First-principles data

Q: What does HSE give for CuCNSe (space group P63mc)?
A: The calculated minimum direct band gap is 3.128 eV.

Q: What does GGA-PBEsol give for ordered Si0.5Ge0.5 (space group P-4m2) (+3% strain along the [100] axis, no transverse cell relaxation) (remark: doubtful: the gap is so narrow that the bands may be crossed or inverted)?
A: The calculated minimum direct band gap is 0.199 eV.

Q: What does r²SCAN give for ordered BaS0.5Te0.5 (space group R-3m) (at the lattice parameters of Pb2STe)?
A: The calculated minimum direct band gap is 1.689 eV.

Task: estimate the PBE0-1/3+SOC result for MgBe2SeS2 (space group Cc) ([001] axis strained uniaxially by -2.4%).
Answer: calculated minimum direct band gap 5.123 eV, strain-induced change in total energy 3.420 meV/atom and uniaxial normal stress (compression negative) -2.559 GPa

Task: estimate the TASK result for TaRuBi (space group F-43m) (on the lattice of TaRuSb).
Answer: calculated minimum direct band gap 1.881 eV

Task: estimate the DD-r2SCANH result for ordered Ga0.75Al0.25P (space group P-4m2) ((001)-plane biaxial strain: -0.75%).
Answer: calculated minimum direct band gap 2.403 eV

Q: What does evGW@r2SCAN give for cubic double perovskite Ba2BiTaO6?
A: The calculated minimum direct band gap is 4.367 eV.
Measurements on Ba2BiTaO6 (R-3) find a band gap of 3.2 eV (film, 40 nm, optical absorption).

Task: estimate the HISS result for KLiO (space group F-43m).
Answer: calculated minimum direct band gap 4.903 eV

Task: estimate the HSE result for ordered ZnS0.6Se0.4 (space group I-4m2).
Answer: calculated minimum direct band gap 2.834 eV

Task: estimate the GW (G0W0 from HSE06) result for CaClI (space group C2/m).
Answer: calculated minimum direct band gap 6.759 eV

Q: What does HSE give for Au4In3GaO8 (space group P-3m1)?
A: The calculated minimum direct band gap is 2.508 eV.

Task: estimate the r2SCAN+SOC result for Ga2S2Te (space group Cc) ([100] axis strained uniaxially by +1.5%).
Answer: calculated minimum direct band gap 2.116 eV

Q: What does TPSS give for Mg3N2 (space group P63/mmc) (biaxially strained by -2.25% in the (0001) plane, cell otherwise fixed)?
A: The calculated minimum direct band gap is 1.648 eV.
In experiments on unstrained Mg3N2 (anti-bixbyite, Ia-3), the band gap is 2.8 eV.

Task: estimate the AM05 result for zinc-blende LuN.
Answer: calculated minimum direct band gap 2.195 eV
Measurements on LuN (Fm-3m) find a smallest direct gap of 1.55 eV (optical absorption edge).

Task: estimate the DD-RSH-CAM result for Rb2LiYBr6 elpasolite (space group Fm-3m).
Answer: calculated minimum direct band gap 6.901 eV

Q: What does HSE give for double perovskite Sr2AlNbO6 (biaxially strained by +1% in the (110) plane, cell otherwise fixed)?
A: The calculated minimum direct band gap is 4.434 eV.

Q: What does WC give for LiGaH (space group R-3m)?
A: The calculated minimum direct band gap is 0.361 eV.

Task: estimate the WC result for cubic antiperovskite Sr3NSb (biaxially strained by -3% in the (001) plane, cell otherwise fixed) (remark: doubtful: the gap is so narrow that the bands may be crossed or inverted).
Answer: calculated minimum direct band gap 0.021 eV
In experiments on Sr3NSb (Pm-3m), the optical gap is 1.15 eV (at an unstated temperature, by diffuse reflectance, on a powder).

Q: What does DD-RSH-CAM give for HfPtS4 (space group P-3m1)?
A: The calculated minimum direct band gap is 2.077 eV.

Task: estimate the GW (G0W0 from HSE06) result for ordered ZnS0.25Te0.75 (space group R3m).
Answer: calculated minimum direct band gap 1.809 eV

Task: estimate the HSE result for Al2TeSSe (space group Cc).
Answer: calculated minimum direct band gap 3.342 eV

Q: What does M06 give for InGaAl2P2Sb2 (space group P2) (+2.4% biaxial strain in the (001) plane, other dimensions held)?
A: The calculated minimum direct band gap is 1.167 eV.

Q: What does RS-DDH give for ordered Al0.5Sc0.5N (space group C2/m) ((100)-plane biaxial strain: +1.5%)?
A: The calculated minimum direct band gap is 2.377 eV.

Task: estimate the HISS+SOC result for AgIn3Sb2Te2 (space group P-4m2).
Answer: calculated minimum direct band gap 0.537 eV and hole conductivity effective mass (directional harmonic mean) 0.095 m0

Q: What does DD-PBE0 give for RbScTe2 (space group P63/mmc) (+0.8% biaxial strain in the (0001) plane)?
A: The calculated minimum direct band gap is 2.312 eV.

Task: estimate the r2SCAN-L result for CdZn4S2Se3 (space group R3m).
Answer: calculated minimum direct band gap 1.530 eV

Q: What does HSE give for MgHgSe2 (space group P-4m2) (+2.4% biaxial strain in the (001) plane)?
A: The calculated minimum direct band gap is 1.481 eV, the strain-induced change in total energy is 4.824 meV/atom and the average of the two in-plane principal stresses (tension taken as positive) is 1.075 GPa.

Q: What does HSE give for KCaBr3 (space group Cmcm)?
A: The calculated minimum direct band gap is 5.623 eV.

Q: What does GGA-PBEsol give for FrK2F3 (space group P-3m1) (+2.4% strain along the [0001] axis, no transverse cell relaxation)?
A: The calculated minimum direct band gap is 5.249 eV.

Task: estimate the HISS result for GaAl3P3Sb (space group Cm) ([010] axis strained uniaxially by -3%).
Answer: calculated minimum direct band gap 1.135 eV, strain-induced change in total energy 8.667 meV/atom and uniaxial normal stress (compression negative) -4.218 GPa

Q: What does r2SCANh+SOC give for MgMoO4 (space group P21/c)?
A: The calculated minimum direct band gap is 5.816 eV.
Experiment gives MgMoO4 (C2/m) an optical gap of 4.97 eV (the energy at which the edge's Urbach tails converge, from 100 to 500 K, by optical absorption, on a single crystal).

Task: estimate the HSE result for ordered Rb0.5Li0.5Br (space group Immm).
Answer: calculated minimum direct band gap 5.438 eV